First-principles data

AM05 run on CuSn₄ [Ccce], (110) face, 8.5 Å thick layer (remark: doubtful: it includes the strain energy of another functional's geometry) finished: γ_surf = 0.55 J m⁻²
DFT (PBE) run on CoNiCuSn [P2₁/m], (010) face, 4.3 Å thick layer finished: net magnetization = 0.45 μB per atom
HSE03 run on MgZn₃O₄ [R3̄m], (112̄0) face, 4.6 Å thick layer (remark: doubtful: the step to a band edge, which was taken from another method's bands, may not hold here) finished: computed lowest direct bandgap = 0.688 eV [expt.: Mg0.25Zn0.75O (alloy, wurtzite, P63mc): band gap 3.8 eV (film, 300 K, optical absorption)]
LAK run on TiCoBi [F4̄3m], (110) face, 6.3 Å thick layer (remark: doubtful: it includes the strain energy of another functional's geometry) finished: γ_surf = 1.34 J m⁻²
DFT-LDA run on WCrO₆ [P4cc] finished: ΔH_f = -2.16 eV atom⁻¹
PET-MAD-S 1.6 (machine-learned potential) run on GeSi₇ [R3], neutral V_Si defect (site 3 of 3), 32-atom simulation cell, Si-rich chemical potentials finished: E_f = 1.99 eV
DFT (PBEsol) run on Na₂Ga₂Si₃GeO₁₂ [P1] finished: mean bond length at the Ge site for 4-fold coordination = 1.753 angstrom
SevenNet-l3i5 (machine-learned potential) run on MnCoBi₂Sb₂ [Pm] finished: bulk modulus B_0 = 62 GPa
DFT-LDA run on ZrAlC₂ [P4/mmm] finished: computed band gap E_g = 0.00 eV
PBE0@PBE run on Sn₄Se₅S₃, freestanding sheet (remark: doubtful) finished: ionization potential (IP) = 7.08 eV
WC run on Fe₂As [P4/nmm], (100) face, 7.1 Å thick layer finished: net magnetization = 1.41 μB per atom
DFT (PBEsol) run on Al₂In₂PAs₂Sb [Cmmm] finished: computed band gap E_g = 0.00 eV